First-principles data

rhombohedral YSbI<sub>6</sub> (space group R3); r²SCAN+D3(BJ); volume per atom 42.4 Å^3/atom
TiSb2 (space group I4/mcm); r2SCAN; volume per atom 21.7 Å^3/atom; vs measured: volume 21.51 Å³/atom (293 K, diffraction)
Ba3Pb7Ge2 (space group C2/m); PET-OMAD-S (machine-learned potential); volume per atom 31.2 Å^3/atom
hexagonal GaNi<sub>4</sub>La (space group P-6m2); PBEsol; volume per atom 14.4 Å^3/atom
hexagonal tungsten mononitride (space group P6<sub>3</sub>/mmc); PBEsol; volume per atom 9.9 Å^3/atom; vs measured: WN (P-6m2): volume 10.23 Å³/atom (diffraction)
trigonal lanthanum yttrium oxide (space group P3m1); MACE-MPA-0+D3(BJ) (machine-learned potential); volume per atom 14.9 Å^3/atom
TiSi2O6 (space group C2); rigid-ion Morse (force field); volume per atom 14.4 Å^3/atom
orthorhombic Ga<sub>5</sub>AlAs<sub>2</sub>Sb<sub>4</sub> (space group C222); PET-OMat-S (machine-learned potential); volume per atom 28.0 Å^3/atom